DFT results

Li2Hg2PSb in R3m, on the lattice of Li2Cd2PSb; GGA-PBEsol; near-Fermi-level density of states (DOS, window half-width ≈ 0.2 eV): 0.091 states/eV per atom
TaCu2Ga3 in P4/mmm; r2SCAN meta-GGA; mass density: 9.937 g/cm³; average distance from each atom to its closest neighbor: 2.662 Å; unit cell dimension a: 2.743 Å; unit-cell edge length c: 11.49 Å; d_avg (Ga site to first-shell neighbours): 2.823 Å
Cs1 Rb1 Se1 in P42/mmc; GGA-PBEsol; orientationally averaged effective hole mass (harmonic average): 1.822 m_0; Hill-averaged shear modulus GH: 5.69 GPa; Hill Young's modulus EH: 15.09 GPa; second-order elastic constant C11: 21.95 GPa; second-order elastic constant C12: 12.20 GPa
Ca3 Cd2 Sb4 in C2/m; r2SCAN meta-GGA; formation enthalpy: -0.8 eV atom⁻¹
Ge1 Si11 in P3m1; GGA-PBEsol; Debye temperature from elastic constants: 578.1 K
CdHgZn2Te4 in R3m; GGA-PBEsol; lowest Γ-point phonon frequency excluding acoustic modes (imaginary reported as negative): 21.06 cm^-1; isotropic average of the lattice thermal conductivity tensor at 300 K: 1.976 W/m-K; phonon thermal conductivity perpendicular to the c-axis at 300 K: 2.315 W/m-K; Tr(κL)/3 at 300 K with zero isotopic mass variance: 2.003 W/m-K
Al1 Ba1 Cu1 Si2 in I-4m2, +1.6% uniaxial strain along [001]; HSE06 hybrid DFT; near-Fermi-level density of states (DOS, window half-width ≈ 0.2 eV): 0.160 states/eV per atom; E_strain: 1.391 meV per atom; uniaxial stress (tension positive): 1.439 GPa
Mg6 S2 Se1 Te3 in Cm; BLYP (remark: doubtful: it includes the strain energy of another functional's geometry); formation enthalpy: -1.3 eV atom⁻¹
In2Ga2NAs3 in Cm; PET-OMAD-S (machine-learned potential); volume: 22 Å3/atom
copper gallium selenide in P3m1; r2SCAN meta-GGA (remark: without LO-TO splitting); ω_max(Γ): 277 cm^-1; vs expt.: CuGaSe2 (I-42d): highest zone-centre phonon 257 cm⁻¹ (polarised infrared reflectivity)
Rb2NaTlI4 in P2/m; SevenNet-0+D3(BJ) (machine-learned potential); bulk modulus B0: 13 GPa
HgZn2Te3 in P3m1, +1.2% shear strain between [1-100] and [11-20]; Stillinger-Weber (force field); lowest Γ-point phonon frequency excluding acoustic modes (imaginary reported as negative): 37.23 cm^-1